First-principles data

V6Au [R-3]; r2SCAN; bare Drude plasma energy 3.03 eV; smallest eigenvalue of the unscreened plasma frequency tensor 2.85 eV; lowest plasmon frequency 14.37 eV; plasmonic figure of merit −ε′/ε″ at 633 nm 0.07; solar absorptivity of the opaque material 36 %; daylight transmittance of a 10 nm film 17 %
Li2NpSnBr8 [P-1]; r2SCAN+U; Li–Br nearest-neighbor distance 2.50 angstrom; Np–Br nearest-neighbor distance 2.74 angstrom; Sn–Br nearest-neighbor distance 2.93 angstrom
Y2Ir2Sn [No. 15]; r2SCAN; free-carrier plasma frequency 2.56 eV; vF,rms 2.76 ×10⁵ m/s; ρ0λ product 22.5 ×10⁻¹⁶ Ω m²; lowest plasma frequency ωp 2.21 eV; largest intraband plasma frequency 2.86 eV; electrical resistivity times electron mean free path (ρ·λ) for transport along the best axis 18.5 ×10⁻¹⁶ Ω m²
Ir2NbSi [No. 63]; r2SCAN; DOS(EF) 0.40 per eV per atom
FeNbO4 [Pna21]; r2SCAN+U; V/N 11.0 A^3/atom; vs expt.: FeNbO4 (P2/c): volume 10.82 Å³/atom (diffraction)
ZrPdZn2 [No. 63]; r2SCAN; (ρλ)_max (worst transport axis) 14.0 ×10⁻¹⁶ Ω m²
ScMgZrZn [No. 99]; r2SCAN; per-atom electron population of the occupied Sc(3d) states 2.1; occupied Sc 3d band center relative to the Fermi level -1.33 eV; per-atom electron population of the occupied Zr(4d) states 3.5; occupied Zr 4d band center relative to the Fermi level -1.36 eV; per-atom electron population of the occupied Zn(3d) states 9.9; occupied Zn 3d band center relative to the Fermi level -7.23 eV
TiFeCo2Ir2Ga2 [No. 115]; r2SCAN; maximum cobalt nuclear quadrupole resonance (NQR) frequency 0.778 MHz
Rb2GaAlS4 [No. 70]; HSE06; calculated electronic band gap 4.14 eV
La8In3 [No. 12]; r2SCAN; per-atom electron population of the occupied In(5p) states 2.0; occupied In 5p band center relative to the Fermi level -1.33 eV
Rb3LiPa3S8 [No. 166]; r2SCAN+rVV10; net magnetization 0.080 T
MgCd3(CO3)4 [No. 148]; r2SCAN; m*_DOS (electrons) 0.86 m0; effective conduction band density of states (300 K) 2e+19 cm^-3; ΔE to next CB 0.19 eV; effective mass of a hole (m*h) 3.6 m0; hole density-of-states effective mass 12 m0; effective density of states at the valence band edge at room temperature 1e+21 cm^-3
Ho2OSeF2 [No. 176]; r2SCAN; ΔE(VB1–VB2) 0.00 eV
SrCu4Sn2 [No. 140]; r2SCAN; average Bader volume of Sr 19.7 Å³; average Bader volume of Cu 15.1 Å³; average Bader volume of Sn 24.7 Å³
Ni10Ga6B [No. 162]; r2SCAN; hyperbolic spectral bandwidth Δ(ħω) 0.00 eV; mean imaginary part of the interband dielectric function from 800 to 2500 nm 31
La4Ru2Cu [Cm]; r2SCAN; ΔEf -0.21 eV atom⁻¹
CaMg2Au4Ga [No. 166]; r2SCAN; V/N 19.4 A^3/atom
Zn11GaSn [No. 12]; r2SCAN; perceptual lightness L* 95; a* 0.00; b* coordinate in CIELAB colour space 0.00; CIELAB chroma C* 0.00
Ca2In6Ga [No. 65]; r2SCAN; DOS(EF) 0.45 per eV per atom
Ca2Ir2InSn3 [Cm]; r2SCAN; B0 84 GPa
Ba7In2Se6F8 [No. 12]; HSE06; calculated smallest direct band-gap energy Eg,dir 2.17 eV; calculated fundamental gap including spin–orbit effects 2.13 eV
Sc4RhIr2 [No. 166]; r2SCAN; Sc 3d projected DOS at the Fermi level (states/eV per Sc atom) 0.64; Rh 4d projected DOS at the Fermi level (states/eV per Rh atom) 0.10; Ir 5d projected DOS at the Fermi level (states/eV per Ir atom) 0.12
Ga7BN8 [No. 8]; GW (G0W0@r2SCAN); VBM quasiparticle weight Z 0.79; spectral weight of the quasiparticle peak at the CBM 0.82; calculated fundamental gap including spin–orbit effects 3.69 eV
SrCo4Ga8 [No. 139]; r2SCAN; principal EFG component Vzz at the Sr site 4.72 ×10²¹ V/m²; Sr quadrupolar asymmetry parameter ηQ 0.00; absolute value of eQV_zz/h at the strontium nucleus 34.8 MHz; maximum strontium nuclear quadrupole resonance (NQR) frequency 5.81 MHz; principal EFG component Vzz at the Co site 1.77 ×10²¹ V/m²; Co quadrupolar asymmetry parameter ηQ 0.51
La3CuGa2 [No. 62]; r2SCAN; V/N 27.1 A^3/atom
Ca5Zn2Sn [No. 140]; r2SCAN; calculated electronic band gap 0.00 eV
MgCu5Ge2 [No. 123]; r2SCAN; real part of the relative permittivity at 633 nm 2.6; Im(ε) at 633 nm 24
Rb3AgSe4 [No. 71]; HSE06; calculated smallest direct band-gap energy Eg,dir 1.53 eV; calculated fundamental gap including spin–orbit effects 0.36 eV; calculated smallest direct gap including spin–orbit coupling (SOC) 1.52 eV
Rb2MnFe(CN)6 [No. 166]; HSE06; calculated electronic band gap 4.91 eV
RaLaBr5 [No. 15]; r2SCAN+rVV10; La–Br nearest-neighbor distance 3.00 angstrom; Ra–Br nearest-neighbor distance 3.41 angstrom
Y12InGa6 [No. 204]; r2SCAN; free-carrier plasma frequency 0.82 eV; vF,rms 0.91 ×10⁵ m/s; ρ0λ product 78.9 ×10⁻¹⁶ Ω m²
SrLaVO4 [No. 9]; r2SCAN+U; conduction-band effective mass along the [101] axis 1.1 m0; conduction-band effective mass along the [10−1] axis 3.5 m0